compound & space group & system & theory & remark & result & measured \\
\hline
ScAuIn$_{5}$ & P4/mmm & -2% uniaxial strain along [001] & r2SCAN+D3(BJ)-ATM & - & density of states within about 0.2 eV of the Fermi level 0.407 states/eV per atom; energy relative to the unstrained cell 1.880 meV/atom; uniaxial stress, positive in tension -1.494 GPa & - \\
WOBr$_{2}$I$_{2}$ & P$\bar{1}$ & P-1 order with 71% unlike pairs & rev-vdW-DF2 & - & formation energy -1.04 eV/atom & - \\
BaRuPtO$_{6}$ & P$\bar{3}$1c & - & DFT (PBEsol) & - & calculated band gap 0.00 eV & - \\
MnPd3Ni12 & P4/mmm & - & r2SCAN+rVV10 & - & volume 11.5 Å³/atom & - \\
Zr$_{2}$N$_{2}$O & I4/mmm & +2% biaxial strain in the (100) plane & DFT (PBEsol) & - & calculated band gap 1.68 eV & - \\
ordered Cd$_{0.5}$Hg$_{0.5}$S & R3m & +0.75% biaxial strain in the (10-10) plane & Stillinger-Weber (force field) & - & energy relative to the unstrained cell 1.054 meV/atom; mean in-plane stress, positive in tension 0.865 GPa & - \\
TiMoSe4 & P2/m & - & MVS & - & density of states within about 0.2 eV of the Fermi level 0.584 states/eV per atom & - \\
CoPd$_{2}$ & I4/mmm & - & DFT (PBEsol) & - & lowest optical phonon at the zone centre (negative if imaginary) 130.4 cm⁻¹ & - \\
BaCeCo$_{2}$O$_{6}$ & P4/mmm & - & optB86b-vdW+SOC & doubtful & magnetic moment 0.17 μB/atom & - \\
TiCoNi$_{2}$ & P4/mmm & -2% biaxial strain in the (001) plane & SevenNet-l3i5 (machine-learned potential) & - & energy relative to the unstrained cell 8.409 meV/atom; mean in-plane stress, positive in tension -6.080 GPa & - \\
In$_{3}$Se$_{4}$ & R$\bar{3}$m & at 2 GPa & BEEF-vdW & - & volume 25.7 Å³/atom & - \\
Ti2FePt9 & P4/mmm & - & DFT (r2SCAN) & not the ground state & elastic constant C13 202.9 GPa; elastic constant C33 353.9 GPa; elastic constant C44 134.7 GPa; largest spin moment on one atom 3.667 μB; Poisson's ratio (Hill average) 0.314; longitudinal speed of sound in a polycrystal 4.749 km/s & - \\
Pt9AlSn2 & P4/mmm & - & DFT (r2SCAN) & - & density of states within about 0.4 eV of the Fermi level 0.388 states/eV per atom & - \\
Zr$_{2}$PdSi$_{2}$ & Immm & - & optB88-vdW & - & density of states within about 0.2 eV of the Fermi level 0.680 states/eV per atom & - \\
IrAsO$_{4}$ & C2/c & - & MACE-MPA-0 (machine-learned potential) & - & formation energy -1.04 eV/atom & - \\
NbWAl$_{10}$ & P312 & - & DFT (PBEsol) & - & lowest optical phonon at the zone centre (negative if imaginary) 124.1 cm⁻¹ & - \\
TiVB2 & Amm2 & - & PET-OMat-S (machine-learned potential) & - & volume 9.8 Å³/atom & - \\
Ta$_{5}$VRhNi & P1 & P1 order with 58% unlike pairs & HISS & - & calculated band gap 0.00 eV & - \\
ordered Mg$_{0.125}$Hg$_{0.875}$Te & I$\bar{4}$2m & - & DFT (PBEsol) & - & volume 34.5 Å³/atom & - \\
TaNb$_{6}$WC$_{4}$ & P3m1 & +1% biaxial strain in the (0001) plane & optB86b-vdW & - & density of states within about 0.4 eV of the Fermi level 0.460 states/eV per atom & - \\
Y$_{4}$BSeS$_{2}$ & Imma & Imma order with 62% unlike pairs & BLYP & - & density of states within about 0.4 eV of the Fermi level 0.337 states/eV per atom & - \\
AuPd$_{3}$ & Cmmm & - & LDA (VWN) & - & calculated band gap 0.00 eV & - \\
ordered Al$_{0.5}$Ga$_{1.5}$O$_{3}$ & R3 & +1% biaxial strain in the (0001) plane & HSE06@PBE & - & calculated smallest direct gap 5.042 eV & Al0.5Ga1.5O3 (alloy, monoclinic beta, C2/m): band gap 5.15 eV (film, XPS energy loss onset) \\
Co$_{2}$Sn$_{3}$Pb & Fmm2 & - & DFT (r2SCAN) & - & formation energy 0.20 eV/atom & - \\
PtAg2CuAl4 & P3m1 & - & DFT (PBEsol) & - & formation energy -0.34 eV/atom & - \\
Bi$_{9}$Se$_{4}$S$_{2}$ & P$\bar{1}$ & - & DFT (PBEsol) & - & volume 28.4 Å³/atom & - \\
Os$_{2}$BC$_{3}$ & Fmm2 & - & DFT (PBEsol) & without LO-TO splitting & highest zone-center phonon 1349 cm-1 & - \\
LaYNi$_{4}$Ga$_{2}$ & P$\bar{6}$m2 & - & mBEEF & - & density of states within about 0.2 eV of the Fermi level 0.603 states/eV per atom & - \\
Ba2LaCoO6 & Fm-3m & - & BEEF-vdW & - & density of states within about 0.2 eV of the Fermi level 0.603 states/eV per atom; spin polarisation near the Fermi level -98.97 %; largest spin moment on one atom 1.332 μB & - \\
SnHg$_{3}$S$_{4}$ & P$\bar{4}$3m & -1% biaxial strain in the (001) plane & GW (G0W0@r2SCAN) & - & calculated band gap 0.96 eV & - \\
YSc$_{2}$Hf$_{3}$C$_{5}$N & P1 & - & DFT (PBEsol) & - & formation energy -0.87 eV/atom & - \\
ytterbium(II) iodide & Pnnm & - & hybrid DFT (HSE06) & - & longest distance from I to its first shell of neighbours 3.149 Å & - \\